Benchmark for Na2Ba6Nb2O9(PO4)2 (P-3m1)

### Volume
| source | value | notes |
|---|---|---|
| DFT-HSE06 | 14.76 Å³/atom | calculated |
| DFT-r2SCAN | 14.75 Å³/atom | calculated |
| measured | 14.69 Å³/atom | diffraction |